According to QSGW, vacancy-ordered double perovskite Rb2TeBr6 (structure from r2SCAN with the rVV10 vdW correction) has a theoretical electronic band gap of 3.8 eV. In the lab, Rb2TeBr6 (Fm-3m) shows an optical gap of 2.07 eV (powder, UV-visible absorption edge).

At the r2SCAN level, argyrodite-type Ag7AsS6 shows a crystal cohesive energy of 3.06 eV per atom.

At the B3LYP level, BiTeI (P3m1) (remark: it relaxed far from the starting structure) shows a ΔH_f of -0.4 eV per atom. When it is measured, the formation enthalpy is -82.58 kJ/mol (298 K, EMF data of Aliev and Babanly 2008).

At the vdW-DF2 level, NaGe3P3 (Pmc21) shows a ΔH_f of -0.2 eV per atom.

According to PBE+D3, cubic Laves phase Al2Lu has a lattice parameter a of 7.651 Å. Experimentally, it has a = 7.743 Å (X-ray diffraction).

According to PBEsol, Ag2Mo2O7 (P-1) has a ΔH_f of -1.5 eV per atom.

According to vdW-DF3-opt2, cubic TiSrO3 has a lattice parameter a of 3.907 Å. As measured, it has a = 3.905 Å (cubic perovskite, single crystal, XRD).

According to OFR2, CsCl-type CdTm (Pm-3m) has a volume per atom of 24 Å³/atom. As measured, CdTm (Pm-3m) has a volume of 24.21 Å³/atom (diffraction).

According to LDA, Sr2PbO4-type SnCd2O4 has a ΔH_f of -1.6 eV per atom.

At the r2SCAN level, BaB6 (Pm-3m) shows an aggregate shear modulus of 139 GPa, an E_iso of 319 GPa, an isotropic Poisson ratio ν of 0.145, a C11 of 397 GPa, a C12 of 26.1 GPa and a C13 of 26.1 GPa. In experiments on it, the Young's modulus is 385 GPa (CaB6 type).

According to revTPSS, Pb2V2O11Se2 (P-1) has a ΔH_f of -1.5 eV per atom.

According to RPBE, L21 AlZrNi2 has a ΔH_f of -0.6 eV per atom.

At the PBE+U level, spinel Cr2NiO4 (Fd-3m) shows a volume per atom of 11 Å³/atom. As measured, Cr2NiO4 (Fd-3m) has a volume of 10.24 Å³/atom (302 K, diffraction).

According to vdW-DF3-opt2, Ga2SnGeS6 (Fdd2) has a lattice parameter a of 7.212 Å, a unit-cell edge length b of 45.097 Å and a c lattice constant of 11.615 Å. Measurements on it find a = 7.229, b = 45.366, c = 11.607 Å (298 K, diffraction, on the paper's own axes).

According to r2SCAN, corrected for spin-orbit coupling, Ta2Rb3AsS11 (Cc) has a ΔH_f of -1.0 eV per atom.

At the r2SCAN+D4 level, defect chalcopyrite ZnGa2S4 (I-4) shows a theoretical electronic band gap of 3.0 eV.

According to vdW-DF-cx, Sn2ZnSr2OS6 (P-42_1m) has a ΔH_f of -1.3 eV per atom.

At the r2SCAN0 level, C14 Laves phase Fe2Ta shows a ΔH_f of 0.0 eV per atom. Experiment gives Fe2Ta (P63/mmc) a formation enthalpy of -57.8 kJ/mol.

At the MS2 level, CrC6O6 (Pnma) shows a lattice parameter a of 12.053 Å, a unit-cell edge length b of 11.269 Å and a c lattice constant of 6.443 Å. In the lab, CrC6O6 (Pnma) shows a = 11.769, b = 11.092, c = 6.332 Å (diffraction, on the paper's own axes).

At the PBE+D3 level, the zinc telluride ZnTe (F-43m) shows a ΔH_f of -0.4 eV per atom. In experiments on it, the formation enthalpy is -28.1 kcal/mol (298 K).

At the optB88-vdW level, ilmenite FeTiO3 (R-3) shows a volume per atom of 10 Å³/atom. As measured, it has a volume of 10.53 Å³/atom (diffraction).

At the vdW-DF2 level, the uranium silicide U3Si (I4/mcm) shows a ΔH_f of -0.2 eV per atom. In the lab, U3Si (I4/mcm) shows a formation enthalpy of -22 kcal/mol (298 K).

At the B3LYP level, Cs2CO3 (P2_1/c) (remark: it relaxed far from the starting structure) shows a volume per atom of 23 Å³/atom. When it is measured, the volume is 21.21 Å³/atom (diffraction).

At the BLYP level, ThOSe (P4/nmm) shows a volume per atom of 20 Å³/atom. Measurements on it find a volume of 19.10 Å³/atom (diffraction).

According to RPBE, intermetallic TiCoSn (F-43m) has a ΔH_f of -0.3 eV per atom.

At the PBEsol level, Na2Be4B4O11 (P1) shows a lattice parameter a of 8.849 Å, a unit-cell edge length b of 12.775 Å, a c lattice constant of 15.261 Å, a lattice angle α of 89.99 degrees, a β angle of 89.97 degrees and a unit cell angle ∠(a, b) of 69.65 degrees.

According to vdW-DF2, V (Im-3m) has a lattice parameter a of 3.043 Å. In experiments on V (Im-3m), a = 3.03 Å (bcc).

According to PBE+D3, uvarovite (Cr2Ca3Si3O12) has a bulk modulus B of 151 GPa. As measured, it has a bulk modulus of 162 GPa (300 K, Brillouin scattering).

At the r2SCANh level, monoclinic ZrO2 (P21/c) shows a volume per atom of 12 Å³/atom. Experiment gives it a volume of 11.88 Å³/atom (diffraction).

According to RPBE, the copper chromium oxide CuCrO2 (R-3m) has a Cr spin magnetic moment m_s of 2.40 μ_B. In experiments on it, the ordered moment is 2.8 μB (for Cr, give or take 0.2, the largest moment of an elliptical helix, at 5 K, by neutron diffraction, on a single crystal).

At the HSEsol level, NaCl-type YbSe shows a ΔH_f of -2.2 eV per atom. Experimentally, it has a formation enthalpy of -443.9 kJ/mol (298 K).

At the revTPSS level, fluorite CeO2 shows a lattice parameter a of 5.438 Å. Experimentally, it has a = 5.4 Å (fluorite, powder, X-ray diffraction).